crystal  symmetry  system  experiment  functional  remark  result
TaSnSe4  P2/m  sheet, 1 layer  -  vdW-DF-C09  -  cleavage energy Ecl 0.41 J/m2
body-centered cubic columbium  -  -  volume = 18.56 Å³/atom (diffraction)  EAM (force field)  -  volume per atom 18.1 Å³ per atom
monoclinic In2AlAs3  No. 6  -  -  r2SCAN+D3(BJ)  doubtful: it includes the strain energy of another functional's geometry  ΔHf -0.43 eV per atom
tetragonal osmium(IV) oxide  No. 136  Bi at the Os position (Bi_Os), 1/8 substitution  -  revPBE  doubtful: it includes the strain energy of another functional's geometry  energy of substitution 0.71 eV
tetragonal MgSn3O4  No. 107  nanosheet, 2-layer  -  r2SCAN+D3(BJ)  doubtful  electron affinity 3.71 eV
I3ClF12  Cm  -  -  DFT (LDA)  doubtful: it includes the strain energy of another functional's geometry  ΔE_mix vs. Cmc21 IF3 and Cmc21 ClF3 12.88 meV atom⁻¹
trigonal La3ScIn2  No. 164  -  -  DFT-PBE  -  unit cell dimension a 5.553 Å; lattice constant c 6.946 Å; density ρ 6.188 g/cc; average nearest-neighbor distance ⟨dNN⟩ 3.297 Å; closest atom–atom distance 3.210 Å
trigonal ordered Hf0.5Ti0.5N  No. 164  (10-10) surface plane, film 5.3 angstroms in thickness  -  DFT (LDA)  -  E_vac − EF 4.24 eV
GaAl3O6  R3  -  GaAl3O6 (alloy, R-3c): band gap = 7.88 eV (film, XPS energy-loss onset)  DFT-HSE06  -  calculated width of the largest electronic gap close to EF 6.377 eV; calculated energy gap between occupied and unoccupied states 6.377 eV
orthorhombic AgLiS  No. 63  -  -  PBE+D3  -  calculated band gap 1.51 eV
chalcopyrite copper indium disulfide  -  (110) surface plane, film 7.8 angstroms in thickness  CuInS2 (chalcopyrite, I-42d): electron affinity = 4.04 eV  DFT-PBEsol  -  electron affinity 4.40 eV
CaC2-type lanthanum carbide  -  -  -  DFT-PBEsol  -  density of states within about 0.4 eV of the Fermi energy 0.328 states/eV per atom
monoclinic Zr5C2N3  No. 12  (100) surface plane, film 7.3 angstroms in thickness  -  DFT-PBEsol  -  surface energy σ 2.11 J/m2
Ga5AlN6  P31m  neutral Al interstitial, 36-atom cell, from the pure elements  -  PBE+D3(BJ)  doubtful: it includes the strain energy of another functional's geometry  formation enthalpy 6.79 eV
PdAu  -  (110) film, about 10 Å thick ({100} on the underlying cubic axes), with Pt for the outermost Au  -  r2SCAN+SOC  -  density of states within about 0.2 eV of the Fermi energy 1.263 states/eV per atom
orthorhombic Na3ZrF8  No. 63  neutral F vacancy (V_F) (next to 1 Na and 1 Zr), simulation box of 24 atoms  -  DFT-PBE  -  mean outward relaxation of the nearest neighbours around the defect -0.001 Å; maximum displacement of a host atom from its unrelaxed position 0.784 Å
tetragonal YAgIn  No. 107  (110) surface plane, film 7.4 angstroms in thickness  -  PET-OMat-S (machine-learned potential)  -  surface energy σ 0.66 J/m2
orthorhombic ordered Ag2S0.5Se0.5  No. 38  Bi at the S position (Bi_S), 1/4 substitution  -  DFT (LDA)  doubtful: it includes the strain energy of another functional's geometry  energy of substitution 1.20 eV
rhombohedral ordered Sn0.5Ge0.5  No. 166  (11-20) surface plane, hydrogen-terminated film, 6.6 Å thick  -  DFT-PBE  -  E_vac − E_VBM 4.72 eV
monoclinic NiCuSe2S2  No. 10  -  -  PET-OMat-S (machine-learned potential)  -  GH 16.01 GPa; E_Hill 45.01 GPa
monoclinic NbVO5  No. 8  (010) surface plane, film 3.7 angstroms in thickness  -  RPBE  doubtful: it includes the strain energy of another functional's geometry  surface energy σ 0.35 J/m2
monoclinic TaWS4  No. 8  nanosheet, 2-layer  -  DFT (LDA)  -  density of states within about 0.2 eV of the Fermi energy 0.454 states/eV per atom
wurtzite gallium monophosphide  -  Zn at the Ga position (Zn_Ga), Zn doping level: 12.5%  -  DFT-PBEsol  -  unit cell dimension a 3.823 Å; lattice constant c 6.319 Å; mean dopant–neighbour distance over the 4 closest atoms 2.329 Å; volume change per atom -0.620 %
orthorhombic CoNiGeSi  No. 26  -  -  DFT-r2SCAN  -  density of states within about 0.2 eV of the Fermi energy 0.316 states/eV per atom